First-principles data

formula	space group	case	theory	remark	result	measured
InGaSeTe	-	neutral Se on the Te site in a sheet, 36-atom supercell	PBE	-	thickness between the outermost atoms 5.269 Å; average nearest-neighbor outward relaxation at the defect site -0.064 Å; largest displacement of a host atom 0.083 Å	-
orthorhombic Sn2GeSi5	Amm2	neutral Sn on the Ge site, 32-atom supercell	r2SCAN	-	average nearest-neighbor outward relaxation at the defect site 0.133 Å; largest displacement of a host atom 0.141 Å	-
Janus SnSSe	-	2D slab, 2-layer	PBEsol+D3(BJ)	doubtful	ionization potential 5.77 eV	-
trigonal Co2Ta3Nb3S12	P321	-	PBEsol	-	mean atomic volume 16.0 Å3/atom	-
orthorhombic Sn2GeSiO8	Cmm2	neutral Sn vacancy defect (site 1 of 2), 24-atom supercell	LDA	doubtful: the moment doesn't fit the electron count, so bands are partly filled on this k-mesh	total spin moment per cell 3.758 μ_B; largest atomic spin magnetic moment 0.435 μ_B	-
orthorhombic WMoSe4	Pmma	-	PBE+D3(BJ)	doubtful	conduction-band effective mass 0.64 m0	-
tetragonal ZrSnO4	I4_1/a	-	r2SCAN	doubtful: it includes the strain energy of another functional's geometry	formation energy per atom -2.79 eV/atom	-
Na3LiCl4	Pm-3m	-	PBEsol	doubtful: the cell and its end members may not have kept one structure	ΔE_mix vs. Fm-3m LiCl and Fm-3m NaCl 26.74 meV per atom	-
(110) cubic ZnSe surface	-	film 11.9 angstroms in thickness	GLLB-SC	-	calculated direct gap E_g,dir 2.978 eV	bulk ZnSe (zincblende, F-43m): band gap = 2.82 eV (direct)
Cd2SnO4	-	(010) film, about 10 Å thick	PBEsol	-	length of lattice vector a 3.195 Å; b-axis length 5.565 Å; average nearest-neighbor distance 2.095 Å	-
(010) orthorhombic HfTiSi4 surface	Amm2	film 5.4 angstroms in thickness	PW91	-	E_vac − E_F 4.48 eV	-
trigonal ZrSn4S10	P-3m1	neutral S vacancy defect (site 3 of 5), pure-element reservoirs, 45-atom supercell	PBE+D3(BJ)	-	formation energy E_f 1.70 eV	-
monoclinic Hf2ZrS6	C2/m	2D slab, 2-layer	vdW-DF-cx	-	ionization potential 6.42 eV	-
orthorhombic InGaP2	Pmn2_1	neutral Ga on the P site (next to 3 Ga and 1 In), 32-atom supercell at -2.25% (001) epitaxial strain	r2SCAN	doubtful	total spin moment per cell 0.224 μ_B; largest atomic spin magnetic moment 0.022 μ_B	-
SnS	Pnma	(110) surface, 5.6 Å film	PBEsol	-	calculated direct gap E_g,dir 1.069 eV	bulk SnS (orthorhombic puckered-layer (Pmcn), Pnma): smallest direct gap = 1.28 eV (300 K, polarized reflection/transmission)
HfSiC2	P3m1	-	PBE	-	bulk modulus K 167 GPa	-
monoclinic LuTaS2Se2	Pm	-	PET-OMat-S (machine-learned potential)	doubtful: it includes the strain energy of another functional's geometry	formation energy per atom -1.22 eV/atom	-
trigonal NbReSi	P31m	Al at the Si position (6-fold site), on 1 of 9 sublattice sites	r2SCAN	-	energy of substitution 0.70 eV	-
1T-TiSe2	P-3m1	2D slab, 2-layer	PBEsol	-	E_vac − E_F 5.40 eV	-
orthorhombic Ta2Nb2CN2	F222	-	PBEsol	-	mean atomic volume 11.8 Å3/atom	-
trigonal Ga8Se7S	P3m1	-	PBE+D3	-	calculated maximum gap around the Fermi energy 0.879 eV; calculated highest occupied to lowest unoccupied eigenvalue gap 0.879 eV	-
rhombohedral NaNbO3	R3c	Mo at the Nb position, on 1 of 6 sublattice sites	PBE	-	length of lattice vector a 5.527 Å; unit cell dimension c 13.73 Å; mean dopant–neighbour distance over the 3 closest atoms 1.895 Å; relative change in volume per atom -1.335 %	-
M'-YTaO4	-	-	PBE	-	mean atomic volume 12.6 Å3/atom	volume = 12.25 Å³/atom (diffraction)
Ni2GeSi	-	(001) film, about 12 Å thick (on the ordered crystal's own axes), with Ti for the outermost Ge	PBEsol	-	E_vac − E_F 3.91 eV	-
cubic Li3Au	Fm-3m	Ga at the Li position (next to 8 Li), on 1 of 24 sublattice sites	r2SCAN	doubtful: it includes the strain energy of another functional's geometry	energy of substitution -0.16 eV	-
Sb2Te3	R-3m	-	optB88-vdW	-	mean atomic volume 34.4 Å3/atom	volume = 31.24 Å³/atom (diffraction)
orthorhombic TiNiSi2	Pmmn	-	PBE	-	average DOS within approximately ±0.2 eV of the Fermi level 0.342 states/eV per atom	-
rhombohedral NaLiSbNbO6	R3	-	PBE	-	length of lattice vector a 5.372 Å; unit cell dimension c 13.79 Å	-
(11-20) rhombohedral SnGe3 surface	R3m	8.3 Å thick hydrogen-passivated film	LDA	-	ionization potential 4.57 eV	-
YAuPb	-	slab cut parallel to the (110) plane, ~10 Å thick, outermost Au replaced by Hg	PBEsol	-	E_vac − E_F 4.31 eV	-
trigonal MgHgZn2S4	P3m1	-	PBEsol	-	length of lattice vector a 3.914 Å; unit cell dimension c 12.98 Å; theoretical density 4.667 g/cm³; average nearest-neighbor distance 2.376 Å; minimum interatomic distance 2.316 Å	-
(001) monoclinic Cd2P3I surface	C2/c	film 14.7 angstroms in thickness	PBE	doubtful: it includes the strain energy of another functional's geometry	surface energy σ 0.61 J/m^2	-